Ca2Y2HfSi3O13 (P-1, triclinic)
functional: DD-RSH-CAM
calculated DD-RSH-CAM band gap: 8.58 eV

CaCdIn(OH)S3 (R-3m), against: water
functional: DD-RSH-CAM
calculated DD-RSH-CAM band gap: 2.60 eV

Cs2NaLi4SbTe2 (I4/mmm, tetragonal)
functional: DD-RSH-CAM
calculated DD-RSH-CAM band gap: 2.40 eV

Ge3Si3AsN7 (P31c, trigonal)
functional: DD-RSH-CAM
calculated DD-RSH-CAM band gap: 4.44 eV

Pb3O4 (Pbam)
functional: DD-RSH-CAM
calculated DD-RSH-CAM band gap: 2.55 eV
measured: Pb3O4 (red lead, P42/mbc): band gap = 2.14 eV

NiAs-type MgTe (P6_3/mmc, hexagonal)
functional: DD-RSH-CAM
calculated DD-RSH-CAM band gap: 1.68 eV
measured: MgTe (F-43m): band gap = 3.67 eV (2 K)

RbScO2 (P6_3/mmc, hexagonal)
functional: DD-RSH-CAM
calculated DD-RSH-CAM band gap: 6.63 eV

Cs3SnF5 (Ibam, orthorhombic)
functional: DD-RSH-CAM
calculated DD-RSH-CAM band gap: 4.79 eV